Calculated properties

At the LDA level, I_Te (next to 2 Ag and 4 Sc) in Ag1 Na1 Sc2 Te4 (P4/mmm) (1 in every 16 substituted) (remark: doubtful: it includes the strain energy of another functional's geometry) shows an energy of substitution of -0.03 eV.
At the HSE level, As_S (site 2 of 2) in S1 Se1 Sn1 (P3m1) (1 in every 8 substituted) shows a total spin moment per cell of 0.996 Bohr magnetons and a maximum local spin moment of 0.224 Bohr magnetons.
According to GGA-PBE, α-MoB has a density of states N(E) averaged over approximately EF ± 0.4 eV of 0.350 states/eV per atom.
According to GGA-PBEsol, ordered Zr0.5Ti0.5Si2 (Amm2) has an E_form of -0.71 eV atom⁻¹.
At the GFN1-xTB (tight binding) level, Br_Se (site 2 of 4) in Mo1 Nb2 Se8 W1 (Pmm2) (1 in every 16 substituted) shows a density of states N(E) averaged over approximately EF ± 0.4 eV of 0.473 states/eV per atom.
At the HSE06@PBE level, a neutral Hf vacancy (next to 6 S) in HfZrS3Se (P3m1) (36-atom cell) shows a calculated widest DOS gap near the Fermi level EF of 1.217 eV and a calculated electronic gap between occupied and empty levels of 1.217 eV.
At the HSE level, Cd1 H4 Mg1 O4 (C2/m) shows a calculated energy gap of 4.15 eV.
In the lab, RbCl (Fm-3m) shows an electron affinity of 0.5 eV (film, photoelectric yield with synchrotron radiation). According to LAK, the (110) surface of RbCl (Pm-3m) (13.7 Å film) has an electron affinity of 0.72 eV.
At the LDA level, a (100)-oriented surface of Cu1 La1 O1 S1 (P4/nmm) (d_slab = 7.9 Å) shows an electron affinity of 2.51 eV.
According to HSE, a (11-20)-oriented surface of Ge3 S1 Se1 Te1 (P3m1) (d_slab = 9.9 Å) has an ionization energy of 4.89 eV.
At the LDA level, MgZnGe2O6 (R3) shows an E_form of -2.14 eV atom⁻¹.
According to r2SCAN+rVV10, neutral Sn_Si (site 1 of 9) in ordered Sn0.1Si0.9 (Cm) (30-atom cell, Si-rich growth conditions) has an E_form of -0.31 eV.
According to GGA-PBEsol, Al1 Ru2 Ta1 (P4/mmm) has a density of states N(E) averaged over approximately EF ± 0.2 eV of 0.226 states/eV per atom and an average Fermi velocity of 4.929 10⁵ m/s.
In the lab, bulk ZnO (wurtzite, P63mc) shows a band gap of 3.2 eV. According to PBE+D3(BJ), a (001)-oriented surface of B1 ZnO (d_slab = 8.5 Å) has a calculated lowest direct bandgap of 2.269 eV.
At the MACE-MPA-0 (machine-learned potential) level, a neutral O vacancy (4-fold site) in InGaAl2O6 (R3) (40-atom cell, from the pure elements) shows an E_form of 5.09 eV.
According to vdW-DF-cx, a sheet of NbWSe4 (Cm) (1 layer) (remark: doubtful: it includes the strain energy of another functional's geometry) has an E_form of -0.63 eV atom⁻¹.
At the GGA-PBE level, a (100)-oriented surface of Ge2 Ni1 Ru1 (P2_1) (d_slab = 4.7 Å) shows a γ_surf of 1.32 J m⁻².
At the rev-vdW-DF2 level, WMoO6 (Pmn21) shows a hole eff. mass (directional harmonic avg.) of 1.834 m0.
At the GGA-PBE level, a (010)-oriented surface of Ge1 N4 Si2 (P2_1/m) (d_slab = 4.5 Å) shows an ionization energy of 5.92 eV.
According to GGA-PBE, Ag substituting for Cu in RbCuO (I4/mmm) (1 in 12) (remark: doubtful: it includes the strain energy of another functional's geometry) has an energy of substitution of 0.55 eV.
According to LDA, a neutral Zn vacancy in Zn2SiO4 (I-42d) (28-atom cell) has a maximum local spin moment of 0.193 Bohr magnetons.
According to GFN1-xTB (tight binding), zinc-blende Si0.5Ge0.5 has a Hill shear modulus of 38.88 GPa, a Hill Young's modulus EH of 99.70 GPa, an elastic tensor component C11 of 114.1 GPa, an elastic tensor component C12 of 57.39 GPa and an elastic tensor component C44 of 48.05 GPa.
At the WC level, a (010)-oriented surface of ordered Zr0.5Ti0.5O2 (Pc) (d_slab = 5.0 Å) shows an electron affinity of 4.35 eV.
At the rev-vdW-DF2 level, a free-standing 2D crystal of Pt3 S1 Se4 Te1 shows an enthalpy of mixing from the two-dimensional end members Pt3S2Se4 and Pt3Te2Se4 of the same structure type of 13.30 meV atom⁻¹.
According to PW91, Hg1 O8 Se2 Zn1 (Pm) has an E_form of -0.64 eV atom⁻¹.
According to GGA-PBE, Ag1 Au1 (R-3m) has a density of states N(E) averaged over approximately EF ± 0.2 eV of 0.284 states/eV per atom and an average Fermi velocity of 13.26 10⁵ m/s.
At the GGA-PBE level, a (110)-oriented surface of Ta2 W1 (P4/mmm) (d_slab = 6.9 Å) shows an average nearest-neighbor distance of 2.767 Å, a film thickness measured between the outermost atomic centers of 4.532 Å and a separation of the closest pair of atoms of 2.742 Å.
According to LDA, As1 O5 Ta1 (P4/nmm) has an E_form of -2.32 eV atom⁻¹.
According to r2SCAN+rVV10, a free-standing 2D crystal of Mo1 O8 V2 (Cm) (2 ML) (remark: doubtful) has an ionization energy of 8.84 eV.
According to GGA-PBEsol, Ge_Sb (next to 3 Al and 1 In) in ordered In0.5Al0.5Sb (R3m) (1 in every 14 substituted) (remark: doubtful) has an energy of substitution of 0.63 eV.
According to MACE-MPA-0 (machine-learned potential), neutral B_i in Al1 Cu1 Ti2 (P4/mmm) (32-atom supercell, referenced to the pure elements) has an E_form of 0.04 eV.
According to r²SCAN, Cl_S in Cd1 Hg1 S1 Te1 (P-4m2) (1 in every 8 substituted) has a unit cell dimension a of 4.476 Å, a length of lattice vector c of 12.38 Å, a doped-site bond distance d_avg, averaged over the 4 nearest neighbours of 2.976 Å and a volumetric strain based on volume per atom of 2.311 %.